r2SCAN+rVV10 gives CrBS3 in R-3c (temperature: 300) (remark: without scattering by spins) a lattice thermal conductivity in its best direction at 300 K by the Boltzmann equation in r2SCAN of 18.23 W/(m K), a mean lattice thermal conductivity with one isotope of each element at 300 K by the Boltzmann equation in r2SCAN of 17.86 W/(m K), a lattice thermal conductivity along a at 300 K by the Boltzmann equation in r2SCAN of 16.96 W/(m K), a lattice thermal conductivity along b at 300 K by the Boltzmann equation in r2SCAN of 16.96 W/(m K) and a lattice thermal conductivity along c at 300 K by the Boltzmann equation in r2SCAN of 18.23 W/(m K).
When CaMg2Sb2 (P-3m1) is measured, the thermal conductivity is 4.55 W/(m K) (polycrystal, 295 K, laser flash). r²SCAN gives CaMg2Sb2 in P-3m1, #164 (temperature: 300, grain: 50) a lattice thermal conductivity in its best direction at 300 K by the Boltzmann equation in r2SCAN of 5.63 W/(m K), a mean lattice thermal conductivity with one isotope of each element at 300 K by the Boltzmann equation in r2SCAN of 5.47 W/(m K), a share of the heat-carrying phonons' scattering that is by four-phonon collisions at 300 K by the Boltzmann equation in r2SCAN of 7.0 %, a free path beyond which half of the heat is carried at 300 K by the Boltzmann equation in r2SCAN of 44.1 nm, a lattice thermal conductivity along a at 300 K by the Boltzmann equation in r2SCAN of 5.63 W/(m K) and a lattice thermal conductivity along b at 300 K by the Boltzmann equation in r2SCAN of 5.63 W/(m K).
r²SCAN gives AgGaSi2P4 in I-4, #82 (temperature: 300, grain: 50) a lattice thermal conductivity in its best direction at 300 K by the Boltzmann equation in r2SCAN of 17.11 W/(m K), a mean lattice thermal conductivity with one isotope of each element at 300 K by the Boltzmann equation in r2SCAN of 16.43 W/(m K), a share of the heat-carrying phonons' scattering that is by four-phonon collisions at 300 K by the Boltzmann equation in r2SCAN of 7.4 %, a free path beyond which half of the heat is carried at 300 K by the Boltzmann equation in r2SCAN of 393.8 nm, a lattice thermal conductivity along a at 300 K by the Boltzmann equation in r2SCAN of 17.11 W/(m K) and a lattice thermal conductivity along b at 300 K by the Boltzmann equation in r2SCAN of 17.11 W/(m K).
r²SCAN gives AlSb in P63mc a lattice thermal conductivity in its best direction at 300 K by the Boltzmann equation in r2SCAN of 50.90 W/(m K).
r2SCAN+rVV10 gives ottemannite Sn2S3 a lattice thermal conductivity in its best direction at 300 K by the Boltzmann equation in r2SCAN of 4.51 W/(m K).
r²SCAN predicts that LiAl2PS2 in I-4m2 (temperature: 300) has a lattice thermal conductivity in its best direction at 300 K by the Boltzmann equation in r2SCAN of 51.07 W/(m K), a mean lattice thermal conductivity with one isotope of each element at 300 K by the Boltzmann equation in r2SCAN of 40.06 W/(m K), a share of the heat-carrying phonons' scattering that is by four-phonon collisions at 300 K by the Boltzmann equation in r2SCAN of 10.7 %, a free path beyond which half of the heat is carried at 300 K by the Boltzmann equation in r2SCAN of 120.5 nm, a lattice thermal conductivity along a at 300 K by the Boltzmann equation in r2SCAN of 51.07 W/(m K) and a lattice thermal conductivity along b at 300 K by the Boltzmann equation in r2SCAN of 51.07 W/(m K).
r²SCAN gives BaLa4Si3O13 in P-3 a lattice thermal conductivity in its best direction at 300 K by the Boltzmann equation in r2SCAN of 1.79 W/(m K).
r²SCAN gives La2BeO4 in P21/c, #14 (temperature: 300) a lattice thermal conductivity in its best direction at 300 K by the Boltzmann equation in r2SCAN of 2.62 W/(m K), a mean lattice thermal conductivity with one isotope of each element at 300 K by the Boltzmann equation in r2SCAN of 2.18 W/(m K), a share of the heat-carrying phonons' scattering that is by four-phonon collisions at 300 K by the Boltzmann equation in r2SCAN of 8.0 %, a free path beyond which half of the heat is carried at 300 K by the Boltzmann equation in r2SCAN of 14.0 nm, a lattice thermal conductivity along a at 300 K by the Boltzmann equation in r2SCAN of 1.99 W/(m K) and a lattice thermal conductivity along b at 300 K by the Boltzmann equation in r2SCAN of 2.62 W/(m K).
r²SCAN predicts that wolframite InTaO4 in P2/c has a lattice thermal conductivity in its best direction at 300 K by the Boltzmann equation in r2SCAN of 16.04 W/(m K).
r²SCAN predicts that Mg2Pt3O8 in P63mc, #186 (temperature: 300) has a lattice thermal conductivity in its best direction at 300 K by the Boltzmann equation in r2SCAN of 23.83 W/(m K), a mean lattice thermal conductivity with one isotope of each element at 300 K by the Boltzmann equation in r2SCAN of 18.50 W/(m K), a share of the heat-carrying phonons' scattering that is by four-phonon collisions at 300 K by the Boltzmann equation in r2SCAN of 3.3 %, a free path beyond which half of the heat is carried at 300 K by the Boltzmann equation in r2SCAN of 97.2 nm, a lattice thermal conductivity along a at 300 K by the Boltzmann equation in r2SCAN of 23.83 W/(m K) and a lattice thermal conductivity along b at 300 K by the Boltzmann equation in r2SCAN of 23.83 W/(m K).
r2SCAN+rVV10 gives ZrRuTe in F-43m, #216 (temperature: 300) a lattice thermal conductivity in its best direction at 300 K by the Boltzmann equation in r2SCAN of 19.35 W/(m K), a mean lattice thermal conductivity with one isotope of each element at 300 K by the Boltzmann equation in r2SCAN of 21.26 W/(m K), a share of the heat-carrying phonons' scattering that is by four-phonon collisions at 300 K by the Boltzmann equation in r2SCAN of 4.2 %, a free path beyond which half of the heat is carried at 300 K by the Boltzmann equation in r2SCAN of 54.8 nm, a lattice thermal conductivity along a at 300 K by the Boltzmann equation in r2SCAN of 19.35 W/(m K) and a lattice thermal conductivity along b at 300 K by the Boltzmann equation in r2SCAN of 19.35 W/(m K).
r2SCAN+rVV10 gives CdIn2GeN4 in I-42m, #121 (temperature: 300, grain: 20) a lattice thermal conductivity in its best direction at 300 K by the Boltzmann equation in r2SCAN of 39.18 W/(m K), a mean lattice thermal conductivity with one isotope of each element at 300 K by the Boltzmann equation in r2SCAN of 39.78 W/(m K), a share of the heat-carrying phonons' scattering that is by four-phonon collisions at 300 K by the Boltzmann equation in r2SCAN of 6.0 %, a free path beyond which half of the heat is carried at 300 K by the Boltzmann equation in r2SCAN of 243.1 nm, a lattice thermal conductivity along a at 300 K by the Boltzmann equation in r2SCAN of 39.18 W/(m K) and a lattice thermal conductivity along b at 300 K by the Boltzmann equation in r2SCAN of 39.18 W/(m K).